Calculated properties

With r2SCAN, we obtain for monoclinic SrRhSi2 (space group P21/m, monoclinic) a volume of 19.3 Å³/atom.

Calculations on orthorhombic TiMoGe (space group Pnma, orthorhombic) with r2SCAN yield a volume of 15.8 Å³/atom.

Calculations on orthorhombic NaAlSeS (space group I212121, orthorhombic) with r2SCAN yield a volume of 24.1 Å³/atom.

Calculations on Cu2ZrTe3 (space group C2/m) with r2SCAN yield a volume of 25.4 Å³/atom.

With r2SCAN, we obtain for Mg2CdZnS4 (space group I-42m) a volume of 22.4 Å³/atom.

With r2SCAN+rVV10, we obtain for tetragonal SiAs4Se8 (space group P-4, tetragonal) a volume of 27.7 Å³/atom.

Calculations on monoclinic Zr27Ti9CN35 (space group Cm, monoclinic) (without spin polarization) with r2SCAN yield a volume of 11.5 Å³/atom.

With r2SCAN, we obtain for trigonal Zr2F (space group P-3m1, trigonal) a volume of 17.3 Å³/atom.

Calculations on tetragonal AgAl3As2Te2 (space group P-4m2, tetragonal) with r2SCAN yield a volume of 26.6 Å³/atom.

Calculations on tetragonal Er2CuAl (space group P4/mmm, tetragonal) with r2SCAN+rVV10 yield a volume of 20.9 Å³/atom.

With r2SCAN, we obtain for SrAs2S4 (space group P1) a volume of 26.4 Å³/atom.

Calculations on triclinic CuGe12Si16P3 (space group P1, triclinic) with r2SCAN yield a volume of 20.7 Å³/atom.

Calculations on monoclinic Fe3NiAs4 (space group Pm, monoclinic) with r2SCAN+rVV10 yield a volume of 13.8 Å³/atom.

With r2SCAN, we obtain for Sc4N2S3 (space group C2/m) a volume of 17.4 Å³/atom.

Calculations on cubic SrW4O12 (space group Im-3m, cubic) with r2SCAN+U yield a volume of 13.4 Å³/atom.

With r2SCAN, we obtain for hexagonal LuCuSn (space group P63mc, hexagonal) a volume of 20.4 Å³/atom.

Calculations on skutterudite Sn3Ir2Te3 with r2SCAN+rVV10 yield a volume of 25.7 Å³/atom.

With r2SCAN, we obtain for orthorhombic Ta8Sn (space group Immm, orthorhombic) a volume of 18.4 Å³/atom.

Calculations on cubic Eu2HgTl (space group Fm-3m, cubic) with r2SCAN+rVV10 yield a volume of 29.1 Å³/atom.

With r2SCAN, we obtain for Ti2Cd (space group I4/mmm) a volume of 18.2 Å³/atom. Experimentally, it has a volume of 18.36 Å³/atom (diffraction).

With HSE06, we obtain for monoclinic Na3Mg2SbO6 (space group C2/m, monoclinic) a volume of 11.0 Å³/atom.

Calculations on Ca8In16O31S (space group R3m) with r2SCANh yield a volume of 14.3 Å³/atom.

With r2SCAN, we obtain for Hg8Cd7TcTe8S8 (space group P1) a volume of 30.1 Å³/atom.

Calculations on fcc Ac with r2SCAN yield a volume of 46.2 Å³/atom.

Calculations on Nowotny–Juza LiZnP with r2SCAN yield a volume of 15.5 Å³/atom. In the lab, it shows a volume of 16.08 Å³/atom (diffraction).

With HSE06, we obtain for BiO2 (space group C2/c) a volume of 14.9 Å³/atom. When BiO2 (C2/c) is measured, the volume is 13.98 Å³/atom (diffraction).

With r2SCAN+rVV10, we obtain for rhombohedral MgIn2Se2S2 (space group R-3m, rhombohedral) a volume of 25.5 Å³/atom.

With r2SCAN+rVV10, we obtain for tetragonal ordered CdTe0.2Se0.8 (space group I-4m2, tetragonal) a volume of 29.6 Å³/atom.

With r2SCAN, we obtain for hexagonal Ta5P6 (space group P63/mcm, hexagonal) (without spin polarization) a volume of 16.8 Å³/atom.

With r2SCAN+rVV10, we obtain for tetragonal In2MoO6 (space group P42/mnm, tetragonal) a volume of 12.2 Å³/atom.

With r2SCAN, we obtain for orthorhombic La2Pt3Si (space group Pmc21, orthorhombic) a volume of 21.3 Å³/atom.

With r2SCAN+rVV10, we obtain for ilmenite-type TiSnO3 (space group R-3, rhombohedral) a volume of 15.2 Å³/atom.